Computed values

Calculations on rock-salt CdO with DFT (PBE) yield a Γ-point TO mode frequency of 228 cm⁻¹. Experimentally, CdO (Fm-3m) has a zone-centre TO phonon of 270 cm⁻¹ (cubic). Calculations on LuCo3B2 (P6/mmm) with rev-vdW-DF2 yield a volume per atom of 10.5 Å3/atom. When LuCo3B2 (P6/mmm) is measured, the volume is 10.77 Å³/atom (diffraction). Calculations on cesium copper niobium selenide (Cs2CuNbSe4) (Fddd) (structure from r2SCAN with the rVV10 vdW correction) with G0W0 from r2SCAN yield a calculated bandgap of 2.81 eV. Calculations on perovskite RbMnF3 with DFT-LDA yield a ΔHf of -2.62 eV per atom. With optB88-vdW, we obtain for D88 Zr5Si3 an a of 8.005 angstrom and a cell length c of 5.575 angstrom. Experimentally, it has a = 7.903, c = 5.581 Å. With HSE06+D3, we obtain for NaCl-type YS an elastic stiffness c33 of 285 GPa, an elastic stiffness c44 of 25.6 GPa and an elastic stiffness c66 of 25.6 GPa. Measurements on it find a C44 of 30 GPa. With DFT (PBEsol), we obtain for tetragonal Na3PS4 (P-421c) a ΔHf of -0.91 eV per atom. Calculations on TiOBr (Pmmn) with r2SCAN+D4 yield a volume per atom of 18.9 Å3/atom. Measurements on it find a volume of 18.77 Å³/atom (diffraction).